Calculated properties

RuCoSi3 in P-4c2; DFT-PBE; average volume per atom: 13 A^3/atom
intermetallic ThAu2Al2 in No. 129; DFT-r2SCAN; average volume per atom: 20 A^3/atom
TiZr3N4 in Cmmm; PET-OMat-S (machine-learned potential); average volume per atom: 12 A^3/atom
intermetallic Ni3Fe in No. 166, -1.2% uniaxial strain along [0001]; EAM (force field); average volume per atom: 11 A^3/atom [experiment: unstrained Ni3Fe (Pm-3m): volume = 11.14 Å³/atom (diffraction)]
palladium lead silicide (Pd8Pb3Si) in No. 187, at 4 GPa; DFT-PBEsol; average volume per atom: 16 A^3/atom
KCsNO8Cl in No. 119; DFT-PBE; average volume per atom: 18 A^3/atom
Al2Ga2N3Sb in No. 6; PET-MAD-S 1.6 (machine-learned potential); average volume per atom: 16 A^3/atom
strontium tin niobium oxide (Sr2SnNbO6) in No. 123; PET-MAD-S 1.6 (machine-learned potential); average volume per atom: 13 A^3/atom
ordered Sn0.125Si0.875C in No. 8; DFT-PBE; average volume per atom: 11 A^3/atom
2H-SiC, started as wurtzite; DFT-PBEsol; average volume per atom: 10 A^3/atom [experiment: volume = 10.34 Å³/atom (diffraction)]
ordered Hf0.5Ti0.5O2 in No. 115; DFT-PBE; average volume per atom: 11 A^3/atom
anatase TiO2, at 4 GPa; Buckingham (force field); average volume per atom: 11 A^3/atom [experiment: TiO2 (I41/amd) at ambient pressure: volume = 12.01 Å³/atom (diffraction)]
thallium bismuth sulfide (TlBiS2) in No. 166, +0.75% biaxial strain in the (0001) plane; WC; average volume per atom: 26 A^3/atom [experiment: unstrained TlBiS2 (R-3m): volume = 26.59 Å³/atom (295 K, diffraction)]
intermetallic La2Ni8ZnGa in No. 187; DFT-r2SCAN; average volume per atom: 15 A^3/atom
AlBNP in No. 156, at 5 GPa; DFT-PBE; average volume per atom: 11 A^3/atom
zirconium tantalum carbide (Zr5TaC4) in No. 156; DFT-r2SCAN; average volume per atom: 15 A^3/atom